DFT results

## CaTiPd2 [P4/mmm, No. 123]
MACE-MPA-0 (machine-learned potential) results
bulk elastic modulus: 77 GPa

## Rb2PdH6 [Fm-3m, No. 225], pressure: 3 GPa
PBEsol+D3(BJ) results
lowest zone-center optical phonon frequency (negative if imaginary): 96.66 cm⁻¹
direction-averaged optical dielectric constant: 3.207
zero-frequency electronic refractive index (directional average): 1.791
signed birefringence (nε − nω): 0.000

## Lu2TeH4 [R-3m, No. 166]
LDA results
remark: doubtful: the gap is so narrow that the bands may be inverted
harmonic mean of the directional hole effective masses: 0.074 m0

## ZnCdHgSe2Te [Cm, No. 8]
MACE-MPA-0 (machine-learned potential) results
G_VRH: 15.34 GPa
VRH-averaged elastic modulus E: 41.02 GPa
highest Gamma-point phonon wavenumber of the calculated cell: 187.5 cm⁻¹
enthalpy of mixing ΔH_mix from the P3m1 end members Cd2HgSe2Te and Zn2HgSe2Te: -0.835 meV atom⁻¹
polycrystalline Poisson's ratio ν (Hill average): 0.337
polycrystalline longitudinal elastic wave velocity vl: 3.197 km s⁻¹

## LiCdCl3 [Pm-3m, No. 221]
LDA results
remark: without LO-TO splitting
highest-frequency Γ mode without LO–TO splitting: 293 cm⁻¹

## Sn7Se2Te5 [C2/m, No. 12], applied [100]–[010] shear of +3%
r²SCAN results
average nearest-neighbour interatomic distance: 3.043 Å
minimum first-shell coordination distance d_min of Se: 2.971 Å
longest Se–neighbour distance in the first coordination sphere: 3.213 Å

## AgMgZnGaS4 [I-4]
vdW-DF3-opt2 results
cell volume per atom: 21.3 Å³ per atom

## NbRh5 [Cmmm, No. 65]
PBEsol results
remark: without LO-TO splitting
highest-frequency Γ mode without LO–TO splitting: 253 cm⁻¹

## Cd2ZnO3 [Cc, No. 9]
LDA results
cell volume per atom: 14.1 Å³ per atom

## MoZrSnSe6 [R3]
r2SCAN+rVV10 results
remark: without LO-TO splitting
highest-frequency Γ mode without LO–TO splitting: 243 cm⁻¹

## Al2S2Se [C2/m, No. 12]
rVV10 results
CBM effective mass: 0.65 m0

## RbTlO [R3m]
r2SCAN+D3(BJ)-ATM results
ε(0): 12.0

## VW3 [P4/mmm, No. 123]
r2SCAN+D3(BJ) results
product of resistivity and electron mean free path in the ab plane: 10.72 10⁻¹⁶ Ω m²
ρ0 × λ (∥ c): 10.11 10⁻¹⁶ Ω m²
energy per atom referenced to the Fm-3m structure: 12.20 meV atom⁻¹

## AlSiTe [R-3m, No. 166]
LDA results
E_form: -0.23 eV per atom

## WPt2Ni [P4/mmm, No. 123]
HSE06 results
average DOS within approximately ±0.4 eV of the Fermi level: 0.527 states/eV per atom
degree of spin polarisation around EF: 55.60 %
maximum atom-resolved spin moment: 1.226 μ_B

## MoAl4 [I4/m, No. 87]
HSE06 results
calculated electronic band gap: 0.00 eV

## Fe7Co [R-3m, No. 166]
r²SCAN results
E_form: -0.07 eV per atom

## MgPt5 [Cmmm], +1.5% uniaxial strain along [100]
HSE06 results
average DOS within approximately ±0.2 eV of the Fermi level: 0.508 states/eV per atom
total energy per atom referenced to zero strain: 2.072 meV atom⁻¹
applied uniaxial stress (σ > 0 for tension): 2.786 GPa

## double perovskite Ba2ScNbO6
r²SCAN results
cell volume per atom: 14.0 Å³ per atom

## CdZn2S2Se [I-4m2, No. 119], pressure: 1 GPa
MS0 results
cell volume per atom: 22.3 Å³ per atom

## Ba2ZrGeO6 [P4/mmm, No. 123]
MS0 results
remark: doubtful
harmonic mean of the directional hole effective masses: 1.331 m0

## beta-tellurium(VI) oxide, -1.2% equibiaxial strain in (0001)
r²SCAN results
cell volume per atom: 11.3 Å³ per atom
measured: unstrained TeO3 (R-3c): volume 11.35 Å³/atom (diffraction)

## Rb2Ga2SiGe [P-6m2, No. 187], +3% equibiaxial strain in (0001)
SCAN results
cell volume per atom: 31.1 Å³ per atom

## V4Si3Ge [R3, No. 146]
LAK results
remark: doubtful: it includes the strain energy of another functional's geometry
enthalpy of mixing ΔH_mix from the P213 end members VGe and VSi: 7.747 meV atom⁻¹